PBEsol+D3 gives rock-salt AgCl in Fm-3m a hole effective mass mh* harmonically averaged over directions of 0.600 m_e.

rev-vdW-DF2 gives NbWS₄ in P6̄m2, no. 187 a ΔHf of -1.1 eV/atom.

r2SCAN predicts that HfZr₃C₃N in R3m, no. 160 ((0001) plane strained biaxially by +1.6%) has a calculated band gap Eg of 0.0 eV.

PBEsol gives AuCuSn2 in P-3m1 (+1.5% uniaxial strain along [0001]) (remark: doubtful) a strain-induced change in total energy of 1.871 meV atom⁻¹.

r2SCAN gives MgZn₂O₃ in P3m1, no. 156 (P = 8 GPa) a calculated direct gap Eg,dir of 1.894 eV. Experimentally, MgZn2O3 (alloy, P63mc) has a band gap of 3.99 eV (film, optical transmission).

MACE-MPA-0+D3(BJ) (machine-learned potential) gives ScIn₂AlO₆ in P6̄m2, no. 187 a ΔHf of -2.6 eV/atom.

PBE gives LuTbFe₄ in F4̄3m, no. 216 an electronic density of states near the Fermi level (within about 0.2 eV) of 0.555 states/eV per atom, a spin polarisation in the vicinity of the Fermi level of 1.61 % and a max. atomic spin moment ms of 7.981 Bohr magnetons.

LDA predicts that SnBi2S6 in R3 (+1% biaxial strain in the (0001) plane) has an electronic density of states near the Fermi level (within about 0.2 eV) of 0.467 states/eV per atom.